Computed values

[r2SCAN] FeRhO3 in R3c: V/N = 10 Å³/atom
[PBE] Tl3VO4 in P63: V/N = 26 Å³/atom
[r2SCAN+rVV10] CsYbCl3 in Pm-3m: V/N = 31 Å³/atom
[PBEsol] Ti3CrFe4 in Im-3m: V/N = 12 Å³/atom
[r2SCAN] LiBe4AlN4 in P2/m: V/N = 7 Å³/atom
[r2SCAN] CaPd3Ge2 in P6/mmm: V/N = 18 Å³/atom
[PBE] K2SO4 in Cmc2_1: V/N = 18 Å³/atom; vs expt.: K2SO4 (Pnma): volume = 15.17 Å³/atom (15 K, diffraction)
[r2SCAN+rVV10] CdIn2S4 in Fd-3m: V/N = 23 Å³/atom; vs expt.: volume = 22.48 Å³/atom (diffraction)
[r2SCAN+D4] HgBr2 in Pnma: V/N = 32 Å³/atom; vs expt.: HgBr2 (Cmc21): volume = 32.73 Å³/atom (diffraction)
[PBE] WPt3 in P6_3/mmc: V/N = 16 Å³/atom
[r2SCAN] EuZn2P2 in P-3m1: V/N = 20 Å³/atom
[r2SCAN] Mn4As3 in I-4m2: V/N = 18 Å³/atom
[r2SCAN+rVV10] Cs2S2O3·H2O in C2/m: V/N = 18 Å³/atom
[r2SCAN+U] K2CuMoF6 in P-3m1: V/N = 16 Å³/atom
[HSE06] Ba12Ho7AlO24 in P2: V/N = 18 Å³/atom
[r2SCAN+rVV10] IrTe6I3 in R-3c: V/N = 34 Å³/atom
[r2SCAN] La5Re2O12 in C2/m: V/N = 15 Å³/atom
[r2SCAN] Cs2K4S3 in P6_322: V/N = 32 Å³/atom
[PBE] Ba(IO3)2 in C2/c: V/N = 20 Å³/atom
[PBE] ordered Cs0.2Li0.8Cl in Amm2: V/N = 24 Å³/atom
[HSE06] SrGeO3 in R-3: V/N = 13 Å³/atom; vs expt.: SrGeO3 (C2/c): volume = 15.91 Å³/atom (293 K, diffraction)
[r2SCAN] La5CuGe3 in P6_3/mcm: V/N = 28 Å³/atom
[r2SCAN] Ce3PaSc2 in I4_1/amd, spin-unpolarized: V/N = 26 Å³/atom
[PBE] Rh2Te in Fm-3m: V/N = 19 Å³/atom